Computed values

TiCrSi₂C₄ in P3m1 was studied in r2SCAN+SOC, where its magnetic moment per atom equals 0.25 μB per atom. CrTiSe₂ in P3̄1m was studied in r²SCAN (remark: doubtful: it relaxed to a cell whose proportions differ from the given one's by over 8%), where its magnetic moment per atom equals 1.42 μB per atom. RuOsCaO₆ in P312 was studied in LDA, where its magnetic moment per atom equals 0.00 μB per atom. PdNiMnS₆ in P312 was studied in HSE (remark: not the ground state), where its magnetic moment per atom equals 0.33 μB per atom. SnRhIrMn in Pmmm was studied in PBEsol+SOC (remark: not the ground state), where its magnetic moment per atom equals 1.07 μB per atom. Within GGA-PBEsol, PtMnCl₆ in R3̄ is found to have a magnetic moment per atom of 0.00 μB per atom. Within r2SCAN+rVV10, L12 Co₃Ti ((111) in-plane biaxial strain of -1.2%) (remark: doubtful) is found to have a magnetic moment per atom of 0.69 μB per atom. Zn₂Ni₃Y in P6/mmm (cell parameters taken from YNi₃Cu₂) was studied in r²SCAN, where its magnetic moment per atom equals 0.00 μB per atom. Within AM05, ZnFeLa₂O₆ in R3̄ (15 GPa) is found to have a magnetic moment per atom of 0.20 μB per atom. Rh₆Sm₂BC in Fm3̄m was studied in HSE, where its magnetic moment per atom equals 0.94 μB per atom. Fe₄ZrMg in F4̄3m was studied in GGA-PBEsol, where its magnetic moment per atom equals 0.92 μB per atom. Within AM05+SOC, PtRuCuAl in P42/mmc is found to have a magnetic moment per atom of 0.06 μB per atom. CrYF₆ in R3̄ ((0001) in-plane biaxial strain of -3%) was studied in r2SCAN+rVV10, where its magnetic moment per atom equals 0.38 μB per atom. Within LDA+SOC, gamma′-AlNi₃ in Pm3̄m (uniaxial [001] strain of -1%) is found to have a magnetic moment per atom of 0.14 μB per atom. Measurements on unstrained AlNi3 (L12, Pm-3m) find a saturation moment per atom of 0.0575 μB. Within WC, Ni₂Pt in Cmcm is found to have a magnetic moment per atom of 0.58 μB per atom. Within HSE, ErMnCo4 in F-43m is found to have a magnetic moment per atom of 2.25 μB per atom. Within HSE, Ba2MnZn2As2O2 in I4/mmm (+1% biaxial strain in the (001) plane) is found to have a magnetic moment per atom of 0.55 μB per atom. Within HSEsol, CsLiMnTe2 in I-4m2 (-1.6% biaxial strain in the (001) plane) (remark: not the ground state) is found to have a magnetic moment per atom of 1.00 μB per atom. Within WC, A15 Fe is found to have a magnetic moment per atom of 2.26 μB per atom. In the lab, Fe (Im-3m) shows a saturation moment per atom of 2.21 μB (total moment, spin plus orbital). Fe₃Si in Fm3̄m was studied in HISS, where its magnetic moment per atom equals 2.11 μB per atom. As measured, Fe3Si (Fm-3m) has a saturation moment per atom of 1.21 μB (D0_3 (AlFe3 type), 6.5 K). FeO in Cmcm was studied in GGA-PBEsol, where its magnetic moment per atom equals 0.00 μB per atom. Within PBEsol+U+SOC, rutile MoO2 in P42/mnm is found to have a magnetic moment per atom of 0.66 μB per atom. Within AM05, TlVF₃ in Pm3̄m is found to have a magnetic moment per atom of 0.00 μB per atom. Within r²SCAN, Mn2CoGa in F-43m (+3.6% biaxial strain in the (001) plane) is found to have a magnetic moment per atom of 2.00 μB per atom. When unstrained Mn2CoGa (F-43m) is measured, the saturation moment per atom is 0.525 μB (5 K, magnetometry).